* SrPtSb (space group #187), -0.75% biaxial strain in the (0001) plane: DFT-PBE lowest zone-center optical phonon frequency (negative if imaginary) 62.88 1/cm
* Pb2HfNbS6 (space group #25): DFT-PBE density ρ 5.742 g/cm^3, mean nearest-neighbour (NN) spacing 2.475 angstrom, a 4.878 angstrom, b lattice parameter 9.733 angstrom, lattice parameter c 5.349 angstrom, average distance from the Nb site to its 5 nearest neighbors 2.433 angstrom
* α′-Ag3In (space group #221): DFT-PBEsol bulk modulus 104 GPa
* rock-salt ScS (space group Fm-3m): DFT (LDA) electronic DOS in a window of about ±0.2 eV centered on the Fermi energy 0.490 states/eV per atom, ⟨vF⟩ 7.694 10⁵ m/s, GH 64.25 GPa, E_VRH 163.4 GPa, C11 294.0 GPa, C12 32.19 GPa
* Ho3Mn2Si3 (space group #63): DFT-PBE (remark: 4f levels left out) computed lowest unoccupied minus highest occupied band energy on the Brillouin-zone sampling grid (can exceed the band gap, 0 if smaller than 0.1 eV) 0.00 eV
* CdZn2O3 (space group #156): DFT-PBE a 3.373 angstrom, lattice parameter c 16.70 angstrom, density ρ 5.877 g/cm^3, mean nearest-neighbour (NN) spacing 2.021 angstrom, min. Cd–1NN distance 2.168 angstrom, distance from cadmium to the furthest atom in its first coordination sphere 2.228 angstrom
* Ba2Hf2P3F3 (space group #187): DFT-PBE volume 24.2 Å³ per atom
* tetragonal SrTiO3 (space group I4/mcm): DFT-r2SCAN computed minimum direct energy gap 2.311 eV [measured: band gap 3.26 eV (perovskite, single crystal, 3 K, optical absorption)]